First-principles data

According to GFN1-xTB (tight binding), orthorhombic Al3GaP2As2 [#42] has a volume of 21.8 A^3/atom. According to rev-vdW-DF2, CdI2-type SnSe2 has a volume of 26.3 A^3/atom. In experiments on SnSe2 (P-3m1), the volume is 25.74 Å³/atom (diffraction). At the PBE+D3(BJ) level, monoclinic Hf3SnSe2S6 [#12] shows a volume of 22.8 A^3/atom. According to DFT-PBEsol, CdIn2 [C2/m] has a volume of 24.2 A^3/atom. According to PBE+D3(BJ), cubic Al4As3P [#215] has a volume of 22.2 A^3/atom. At the PET-OMat-S (machine-learned potential) level, orthorhombic TiFe3Co2 [#65] shows a volume of 12.0 A^3/atom. At the EAM (force field) level, B2 CoFe [#221] shows a volume of 11.4 A^3/atom. In experiments on it, the volume is 11.66 Å³/atom (diffraction). At the DFT-PBEsol level, Y2AgAuTi4O12 [Pm] shows a volume of 11.5 A^3/atom.